Calculated properties

SCAN predicts that Ga2Se3 [Pnma] (on the lattice of Sb2Se3) has a calculated minimum vertical band gap of 0.932 eV. As measured, unstrained Ga2Se3 (α, sphalerite, F-43m) has a smallest direct gap of 2.1 eV.
HSE06+D3(BJ) gives SbSCl [P3m1] a calculated minimum vertical band gap of 1.771 eV.
DD-PBE0 gives Li5PTe [P4/mmm] a calculated minimum vertical band gap of 2.540 eV.
DD-RSH-CAM gives MgOF [C2/m] a calculated minimum vertical band gap of 10.10 eV.
HISS gives tetragonal SrWO4 (-1.5% uniaxial strain along [110]) a calculated minimum vertical band gap of 6.839 eV.
DD-PBE0 predicts that Mg3Hf2TiIr3Al3 [Imm2] (+0.75% biaxial strain in the (001) plane) has a calculated minimum vertical band gap of 1.531 eV.
PBE0-1/3 gives K3MoO3F3 [R3] a calculated minimum vertical band gap of 7.155 eV.
DSH predicts that AgTaO3 [R-3] has a calculated minimum vertical band gap of 5.201 eV.
r2SCAN0 predicts that ordered CuIn0.5Ga0.5Te2 [I-42m] (+1.5% biaxial strain in the (001) plane) has a calculated minimum vertical band gap of 1.433 eV. Measurements on CuIn0.5Ga0.5Te2 (alloy, I-42d) find a band gap of 1.27 eV (film, optical absorption).
BLYP predicts that CaCu2SiS4 [I-42m] (+1.6% uniaxial strain along [100]) has a calculated minimum vertical band gap of 1.720 eV.
HISS predicts that ordered Sn0.2Ge0.1Si0.7 [R3m] has a calculated minimum vertical band gap of 1.087 eV.
r2SCAN meta-GGA predicts that ordered Ge0.5Si0.5O2 [C2221] has a calculated minimum vertical band gap of 5.196 eV.